As1 Cd2 I1 (P3m1, #156), sheet, 2 monolayers
functional: PBE+D3(BJ)
remark: doubtful
vacuum work function: 3.97 eV

Hf1 S1 Se1 Sn2 Te4, sheet
functional: DFT-PBE
remark: doubtful
vacuum work function: 5.32 eV

Ag8 Cs1 Y1(010) surface (C2/m, #12), 7.1 Å thick film
functional: DFT-PBE
vacuum work function: 3.67 eV

TiSnO4, (010) film, about 10 Å thick ({110} on the underlying tetragonal axes), with Se for the outermost O
functional: DFT-PBE
vacuum work function: 5.51 eV

Al6 Co1, (001) film, thickness of about 13 Å, with substitution of the outermost Al by Ga
functional: optB86b-vdW
vacuum work function: 4.30 eV

Co5 Fe2(100) surface (C2/m, #12), 3.9 Å thick film
functional: DFT-PBE
vacuum work function: 4.48 eV

HfSi2 (Fddd), (100) surface, 3.8 Å film
functional: DFT-PBE
vacuum work function: 3.69 eV
observed: HfSi2 (Cmcm): work function = 4.51 eV (298 K)

orthorhombic SrCuO₂(001) surface, 5.9 Å thick film
functional: DFT-PBEsol
vacuum work function: 3.43 eV

La1 Sr1, (11-20) film, ≈12-Å-thick layer
functional: DFT-PBEsol
vacuum work function: 2.59 eV

1T-tantalum(IV) sulfide (P3̄m1, #164), sheet, 2 monolayers
functional: r2SCAN+D3(BJ)
vacuum work function: 5.13 eV
observed: TaS2 (P-3m1): work function = 5.2 eV

tetragonal tungsten silicide(001) surface, 11.7 Å thick film
functional: DFT (r2SCAN)
vacuum work function: 4.58 eV
observed: WSi2 (I4/mmm): work function = 4.7 eV (approximate mid-value of reported values)

C1 N2 Nb1 Ta2(010) surface (Amm2, #38), 9.2 Å thick film
functional: DFT (LDA)
vacuum work function: 4.50 eV

C1 Ge2 Si2 Sn1(010) surface (Imm2, #44), 7.7 Å thick film
functional: vdW-DF-cx
vacuum work function: 4.91 eV

Hf2 S1 Se2 Te1, Hf-site Nb (next to 2 S, 2 Se and 2 Te) in a sheet, 12.5% Nb substitution
functional: DFT-PBEsol
remark: doubtful
vacuum work function: 4.94 eV

Mg3 O5 Zn2(100) surface (C2/m, #12), 13.1 Å thick film
functional: PBE+D3
vacuum work function: 5.28 eV

Zr (Fm-3m), (001) surface, 6.7 Å film
functional: DFT (r2SCAN)
vacuum work function: 3.79 eV
observed: Zr (α, P63/mmc): work function = 4.05 eV

VCoNiSi3 (R3m), (11-20) surface, 3.8 Å film
functional: PW91
vacuum work function: 4.51 eV

Co1 Ge1 Ni1 Si1(100) surface (P2₁, #4), 9.1 Å thick film
functional: DFT-PBE
vacuum work function: 4.53 eV

HfTiSi4 (F222), (110) surface, 8.4 Å film
functional: DFT (r2SCAN)
vacuum work function: 4.11 eV

C54 titanium disilicide(001) surface, 6.3 Å thick film
functional: DFT-PBE
vacuum work function: 3.83 eV
observed: TiSi2 (Fddd): work function = 3.95 eV

Cu2 O3 Sr1(100) surface (Pmmn, #59), 5.9 Å thick film
functional: AM05
vacuum work function: 3.84 eV

Al6 In1, (100) film, slab thickness ca. 14 Å, Miller indices {221} in the underlying cubic lattice, Zn substitution at the outermost Al positions
functional: DFT (LDA)
vacuum work function: 4.36 eV

Ge1 S2 Sb2 Te2, Sb-site Sn (site 1 of 2) in a sheet, 25% Sn substitution
functional: DFT-PBEsol
remark: doubtful
vacuum work function: 4.84 eV

Al6 La1 Y1(112̄0) surface (P6̄m2, #187), 16.1 Å thick film
functional: DFT-PBE
vacuum work function: 3.29 eV